formula	space group	case	method	remark	result	experimental value
Cu2GaAlSe4	I-4, No. 82	+3% uniaxial deformation along [100], cell otherwise fixed	PBEsol	-	hole mass (harmonic mean over directions) 0.164 m_e; energy relative to the unstrained cell 5.523 meV/atom; uniaxial stress, positive in tension 2.789 GPa	-
MgSn2O4	Imma	-	LDA	-	calculated band gap 0.74 eV	-
HfZrN2	P-6m2, No. 187	(0001) plane strained biaxially by +2.4%	PET-OMAD-S (machine-learned potential)	-	volume 12.0 Å³/atom	-
zinc oxide	-	-	GW (G₀W₀@PBE)	-	calculated band gap 2.04 eV	band gap = 3.2 eV (wurtzite)
Mg3B2O6	Pnnm	-	HSE06@PBE	-	calculated smallest direct gap 7.631 eV	-
BiSi2NbO8	I-4m2, No. 119	+2.25% strain applied along the [001] axis	r2SCAN	-	hole mass (harmonic mean over directions) 0.561 m_e	-
ScCuOTe	Pmm2, No. 25	-	PBEsol	-	volume 17.7 Å³/atom	-
calcium fluoride	Fm-3m, No. 225	-	r2SCAN+rVV10	without LO-TO splitting	highest zone-center phonon 337 cm-1	highest zone-centre phonon = 323 cm⁻¹ (fluorite, single crystal, 300 K, Raman spectroscopy)
Al2GaAs3	P3m1, No. 156	-	WC	-	calculated band gap 1.15 eV	-
Ir2NiCuAl8	C222	-	r2SCAN	-	density of states within about 0.4 eV of the Fermi level 0.394 states/eV per atom	-
Ga5P3As2	R3m, No. 160	-	revPBE+D3(BJ)	-	calculated smallest direct gap 0.857 eV	GaP0.6As0.4 (alloy, F-43m): smallest direct gap = 2.16 eV (polycrystal, 1e+17 carriers per cm³, 300 K, electroreflectance)
CaTeO4	Cmcm	-	mBJ	-	calculated smallest direct gap 4.858 eV	-